Calculated properties

* tetragonal ordered Zr₀.₅Ti₀.₅O₂ in P4̄2₁m, #113: PBE (remark: without LO-TO splitting) top zone-centre optical mode 760 cm-1 [measured: Zr0.5Ti0.5O2 (alloy, Pbcn): highest zone-centre phonon = 799 cm⁻¹ (Raman spectroscopy)]
* cubic Ca₂HfSnO₆ in Fm3̄m, #225: HSE06@PBE calculated energy gap 5.44 eV
* hexagonal WTi₂ReS₈ in P6̄m2, #187, (0001) in-plane biaxial strain of +1.6%, no out-of-plane cell relaxation: PBE+D3(BJ) ⟨dNN⟩ 2.419 Å, shortest bond length from Ti to its first coordination sphere 2.416 Å, longest Ti bond length in the first coordination shell 2.432 Å
* TiWCoAl5 in P4/mmm: PBE (remark: without LO-TO splitting) top zone-centre optical mode 375 cm-1
* hexagonal ferrous telluride, uniaxial strain ε = -0.5% along [0001]: MACE-MPA-0 (machine-learned potential) E_strained − E_unstrained 0.157 meV per atom, uniaxial stress σ (positive in tension) -0.538 GPa
* zinc-blende InAs in F-43m: HSE06 calculated direct gap Eg,dir 0.437 eV [measured: band gap = 0.35 eV (298 K)]
* trigonal Si₄Ge₂CSn in P3m1, #156, 8% unlike-species pairs, P3m1 ordering: PBE (remark: doubtful: it includes the strain energy of another functional's geometry) E_rel (reference: P3m1 ordering, 31% unlike pairs) -54.46 meV per atom
* tetragonal ordered NaAgSe₀.₂₅S₀.₂₅Te₀.₅ in I4mm, #107, (001) in-plane biaxial strain of +3.6%, no out-of-plane cell relaxation: PET-OMat-S+D3(BJ) (machine-learned potential) E_strained − E_unstrained 14.20 meV per atom, avg. in-plane stress (+ = tension) 2.544 GPa
* BaSrHfSnO6 in Pmmm: PBE lowest ω_opt(Γ) (< 0 if imaginary) -67.84 cm-1, direction-averaged optical dielectric constant 4.404, direction-averaged n(0) 2.099
* beta-moly disilicide, uniaxial strain ε = +2.4% along [11̄00]: PBEsol E_strained − E_unstrained 8.469 meV per atom, uniaxial stress σ (positive in tension) 8.377 GPa
* FeCdIn8 in C222, +3.6% shear strain between [010] and [100]: WC density of states within about 0.2 eV of the Fermi energy 0.576 states/eV per atom, near-EF spin polarization -33.25 %, maximum local spin moment 2.078 Bohr magnetons, E_strained − E_unstrained 0.847 meV per atom, stress in shear 0.306 GPa
* FeSi-type ruthenium monosilicide in P2₁3, #198, uniaxial strain ε = -3% along [111]: PBE a 4.710 Å, crystal density 8.216 g/cm³, ⟨dNN⟩ 2.385 Å, shortest bond length from Ru to its first coordination sphere 2.348 Å, longest Ru bond length in the first coordination shell 2.910 Å, average transverse strain 0.722 % [measured: unstrained RuSi (FeSi type, P213): a = 4.703 Å; unstrained RuSi (cubic, T^4, P213): density = 8.3 g/cm³]
* TiIrSi2 in P21/m, -1% biaxial strain in the (001) plane: PBEsol density of states within about 0.2 eV of the Fermi energy 0.570 states/eV per atom, E_strained − E_unstrained 2.369 meV per atom, avg. in-plane stress (+ = tension) -2.417 GPa
* 3R-copper indium oxide: LDA (remark: without LO-TO splitting) top zone-centre optical mode 684 cm-1 [measured: highest zone-centre phonon = 678 cm⁻¹ (3-layer polytype, powder, Raman)]
* trigonal GeSi₅C₆ in P3m1, #156, keeping the SnSi₅C₆ lattice: GFN1-xTB (tight binding) direction-averaged hole mass mh (harmonic mean) 0.927 m0
* GeBiSbTe₄, atomically thin sheet, ε_biax = +2.4% in plane: PBE (remark: doubtful) electron affinity χ 5.28 eV
* monoclinic Ni₃Ag₃Sn₂ in Pm, #6: PBEsol formation enthalpy 0.14 eV/atom
* tetragonal PbSrTa₂O₆ in P4/mmm, #123, -0.75% equibiaxial strain in (110): PET-OMAD-S (machine-learned potential) E_strained − E_unstrained 1.134 meV per atom, avg. in-plane stress (+ = tension) -1.934 GPa
* rhombohedral Hf₄Zr₃N₇ in R3̄m, #166: PBEsol formation enthalpy -1.99 eV/atom
* MgZnO2 in P4/mmm, +1.5% biaxial strain in the (001) plane, other dimensions held: WC E_strained − E_unstrained 3.960 meV per atom, avg. in-plane stress (+ = tension) 5.279 GPa
* diamond (carbon), -1.5% strain along [110], no Poisson relaxation: GFN1-xTB (tight binding) E_strained − E_unstrained 5.069 meV per atom, uniaxial stress σ (positive in tension) -19.72 GPa
* tetragonal KLaZr₂O₆ in I4̄2m, #121: PBE a 5.780 Å, c 8.458 Å, crystal density 5.365 g/cm³, ⟨dNN⟩ 2.216 Å, shortest bond length from Zr to its first coordination sphere 2.113 Å, longest Zr bond length in the first coordination shell 2.114 Å
* BaGeO2S in P4/mmm: PBEsol crystal density 5.819 g/cm³, ⟨dNN⟩ 2.275 Å, a 4.102 Å, c 4.648 Å, ⟨d⟩ from the Ge site to its 4 NNs 2.051 Å
* monoclinic Sn₂OF₂ in C2/m, #12: r²SCAN+rVV10 (remark: doubtful: the k-points may have missed a band edge, or a crossing of bands) calculated energy gap 2.67 eV
* tetragonal Ag₂InN₂I in I4̄m2, #119, +1.5% equibiaxial strain in (001): PBEsol (001) out-of-plane strain -1.445 %
* rhombohedral Na₂NbNO₆ in R32, #155, P = 10 GPa: HSE06@PBE calculated direct gap Eg,dir 3.578 eV
* orthorhombic SrAl₂ZrO₆ in Imm2, #44, -0.8% equibiaxial strain in (001): PBE average electron effective mass 1.24 m0
* HgZn2O3 in Cm: SevenNet-l3i5 (machine-learned potential) volume 14.2 Å³/atom
* rhombohedral K₂CaC₂O₆ in R3̄m, #166: PBEsol volume 13.7 Å³/atom [measured: volume = 13.76 Å³/atom (diffraction)]
* monoclinic YAl₃N₄ in Pm, #6: GW (G₀W₀@PBE) calculated direct gap Eg,dir 4.122 eV
* trigonal Se in P3121: r²SCAN+D3(BJ) shear modulus (VRH average) 10.91 GPa, Hill-averaged Young's modulus 27.54 GPa, total-energy difference E − E_P3221 -0.01 meV per atom, Poisson's ratio νH in the Hill approximation 0.263 [measured: shear modulus = 9 GPa, Young's modulus = 24 GPa, Poisson's ratio = 0.27 (from measured elastic constants, ultrasonic)]
* monoclinic hafnium(IV) silicate (HfSiO₄) in P2, #3: PBEsol average electron effective mass 0.59 m0